Calculated properties

compound; symmetry; system; theory; remark; result; expt.
Al₂GaInN₄; #166; under biaxial strain of -1% in the (0001) plane; RS-DDH; -; theoretical band gap 3.63 eV; -
FeCoTe2; P-3m1; -; rev-vdW-DF2; -; density of electronic states g(E) within roughly 0.4 eV on either side of the Fermi level 1.063 states/eV per atom; -
Cd₂ZnC₃N₆; #12; under biaxial strain of -1% in the (010) plane; optB88-vdW; -; theoretical band gap 2.24 eV; -
IrMnHf₂; #225; -; DFT-PBEsol; -; incompressibility 210 GPa; -
CuCo₂Ti₃; #123; under biaxial strain of +3% in the (001) plane; PET-OMat-S (machine-learned potential); -; lowest optical phonon frequency at Γ (imaginary shown as negative) 78.84 1/cm; -
Rb2AgIrCl6; I4/m; -; rMS-RPBEl; -; volume per atom 28.5 Å³ per atom; -
Pt₂TaSe₅Te; #8; -; DFT (LDA); -; density of electronic states g(E) within roughly 0.4 eV on either side of the Fermi level 0.334 states/eV per atom; -
TiCsO₆Cl; #149; under biaxial strain of +2.4% in the (0001) plane; DFT-HSE06; -; theoretical smallest valence-to-conduction band gap at the same k-point 2.770 eV; -
CdLiRbO₂; #12; under biaxial strain of +3% in the (001) plane; DFT-PBEsol; doubtful; static k value 10.3; -
Ca₂CdMgO₄; #160; -; SevenNet-l3i5 (machine-learned potential); -; volume per atom 16.4 Å³ per atom; -
YLa₂Mg; #99; -; DFT-r2SCAN; -; formation energy -0.05 eV/atom; -
PtSrSe₆; #2; -; DFT-PBEsol; -; "orientationally averaged effective hole mass (harmonic average) 0.421 m_e; Voigt–Reuss–Hill shear modulus 10.93 GPa; Young's modulus (Voigt–Reuss–Hill average) 28.58 GPa; VRH Poisson's ratio 0.308; polycrystalline longitudinal sound velocity 2.740 km/s"; -
Hg₆SSe₄Te; #156; -; vdW-DF-C09; -; formation energy -0.22 eV/atom; -
PbCs₂H₄; #139; -; DFT-r2SCAN; -; orientationally averaged effective hole mass (harmonic average) 0.035 m_e; -
ZnCu₂GeTe₄; #82; -1.5% biaxial strain in (001), no Poisson relaxation; r²SCAN+D3(BJ)-ATM+SOC; -; "strain energy per atom 4.851 meV/atom; direction-averaged in-plane stress σ_ip (positive for tension) -1.999 GPa"; -
yttrium sulfofluoride; #62; -; DFT-PBEsol; -; volume per atom 18.7 Å³ per atom; YSF (P63/mmc): volume = 19.88 Å³/atom (diffraction)
InZr₂Mg; #65; -; DFT-r2SCAN; -; "lattice parameter c 4.454 angstrom; density ρ 6.117 g cm⁻³; avg. distance from Zr to its 12 NNs 3.137 angstrom"; -
silver indium ditelluride; #122; -; GW (G0W0@HSE06); -; theoretical smallest valence-to-conduction band gap at the same k-point 1.092 eV; smallest direct gap = 1.12 eV (300 K, absorption)
Au₄Pd₂Ba; #139; -; r²SCAN-L; doubtful: it includes the strain energy of another functional's geometry; formation energy -0.42 eV/atom; -
RhTi₃; #223; -; OFR2; -; density of electronic states g(E) within roughly 0.2 eV on either side of the Fermi level 1.441 states/eV per atom; -
InBa₂O₃F; #129; under biaxial strain of -1% in the (001) plane; DFT-HSE06; -; theoretical band gap 3.65 eV; unstrained InBa2O3F (P4/nmm): band gap = 4.28 eV (powder, diffuse reflectance)
GaYSc₆O₁₂; #148; -; DFT-HSE06; -; volume per atom 12.0 Å³ per atom; -
Cs₂BrClF₄; #10; -; DFT (LDA); -; "orientationally averaged effective hole mass (harmonic average) 2.821 m_e; CsClF₂–CsBrF₂ mixing energy (Pnnm endmembers as reference) 1.271 meV/atom"; -
InSb3SeTe5; R3m; -; rVV10; -; formation energy -0.18 eV/atom; -